Simulation summary

Ir-Ni-Cu-Al compound IrNiCuAl₂ (space group P3m1), external pressure of 3 GPa
functional: HSE
calculated bandgap energy: 0.00 eV

Ga₈P₄As₃Sb (space group P3m1)
functional: HSE
calculated bandgap energy: 0.44 eV

Mg5CoS6 (space group C2/m)
functional: r²SCAN
remark: doubtful: the run may have ended in a false, metastable or unconverged electronic or spin state
calculated bandgap energy: 0.00 eV

Si₁₀H₁₆O₅ (space group P1), external pressure of 2 GPa
functional: HSE06+D3
calculated bandgap energy: 4.09 eV

TaAs (tantalum arsenide) (space group I4₁md), uniaxially strained by +2% along [100], zero transverse strain
functional: PBEsol+SOC
calculated bandgap energy: 0.00 eV

Hf-Au compound Hf₃Au (space group P4/mmm)
functional: MN12-SX
calculated bandgap energy: 0.00 eV

Ga3N2Sb (space group R3)
functional: HSE06+D3(BJ)
calculated bandgap energy: 0.00 eV

Ag₄SiGeS₆ (space group Cm), external pressure of 2 GPa
functional: GGA-PBEsol
calculated bandgap energy: 0.65 eV

Cs₃SbF₆ (space group R3)
functional: GGA-PBEsol
calculated bandgap energy: 4.41 eV

Ag₂SiS₃ (space group P2₁/c)
functional: HSE
calculated bandgap energy: 2.57 eV

2H-tungsten disulfide, shear strain of +1.2% between the [112̄0] and [11̄00] directions
functional: r2SCAN+D3(BJ)
calculated bandgap energy: 1.11 eV
measured: WS2 (layered van der Waals crystal, P63/mmc): band gap 1.4 eV (300 K, ionic liquid-gated ambipolar transistor transfer curves)

lead tin magnesium telluride PbSn₂Mg₂Te₅ (space group I4mm)
functional: WC
calculated bandgap energy: 0.36 eV

Al₂TiO₅ (aluminum titanate) (space group Pnnm), +1% biaxial strain parallel to (010)
functional: GLLB-SC
calculated bandgap energy: 6.36 eV

silver tin gallium fluoride AgSnGaF₆ (space group P3)
functional: DD-RSH-CAM
calculated bandgap energy: 6.67 eV

Cs2PbF2Br4 (space group C2/m), on the lattice of Cs2SnF2Br4
functional: GGA-PBEsol
calculated bandgap energy: 0.96 eV

zirconium tin titanium telluride Zr₂SnTiTe₈ (space group C2/m), -1.5% biaxial strain parallel to (001)
functional: rev-vdW-DF2
calculated bandgap energy: 0.00 eV

LaZnNb₂O₇Cl (space group P4/mmm)
functional: TPSS
calculated bandgap energy: 1.71 eV

tin mercury beryllium selenide SnHg₂Be₃Se₆ (space group C2)
functional: HSE
calculated bandgap energy: 1.66 eV

octafluoronaphthalene (C₁₀F₈), external pressure of 1.5 GPa
functional: r2SCAN+D3(BJ)
calculated bandgap energy: 3.20 eV

MoCuO4 (space group Cmmm)
functional: HSE
remark: doubtful
calculated bandgap energy: 1.41 eV

Ga4GeSb2Te (space group Fmm2), Fmm2 order
functional: GGA-PBEsol
remark: doubtful: the gap is so narrow that the bands may be crossed or inverted
calculated bandgap energy: 0.04 eV

calcium tungsten nitride Ca₃W₂N₆ (space group I4/mmm), +1% biaxial strain parallel to (001)
functional: HSE
calculated bandgap energy: 0.00 eV

NbW₃SSe₇ (space group Cm)
functional: DFT-LDA
calculated bandgap energy: 0.00 eV

Mo3S5Se (space group R3), on the lattice of Sn3S5Se
functional: GW (G0W0 from r2SCAN)
calculated bandgap energy: 0.95 eV

magnesium bismuth oxide MgBi₂O₆ (space group P4₂/mnm), -1% biaxial strain parallel to (001)
functional: HSE
calculated bandgap energy: 1.08 eV
measured: unstrained MgBi2O6 (P42/mnm): optical gap 1.61 eV (diffuse reflectance)

TiNiCu2 (space group P4/nmm)
functional: MS1
calculated bandgap energy: 0.00 eV

tungsten iron boride WFeB₂ (space group Pnma), +1% strain applied along the [001] axis
functional: GGA-PBEsol
calculated bandgap energy: 0.00 eV

Ba-Ti-Ir-Ga compound BaTiIrGa (space group F4̄3m)
functional: DFT-LDA
calculated bandgap energy: 0.00 eV

FeSi₂ (iron disilicide) (space group Fm3̄m)
functional: MS2
calculated bandgap energy: 0.00 eV
measured: FeSi2 (Cmce): band gap 0.88 eV (thermal gap extrapolated to 0 K, intrinsic range, resistivity vs temperature)

C₆H₈N₂Te₂ (space group P2₁/c), external pressure of 4.5 GPa
functional: HISS+SOC
calculated bandgap energy: 0.00 eV

In4GaB2As7 (space group Imm2)
functional: r²SCAN
remark: doubtful: the gap is so narrow that the bands may be crossed or inverted
calculated bandgap energy: 0.07 eV

calcium manganese nitride Ca₃Mn₂N₄ (space group C2/m), treated as non-magnetic
functional: GGA-PBEsol
calculated bandgap energy: 0.00 eV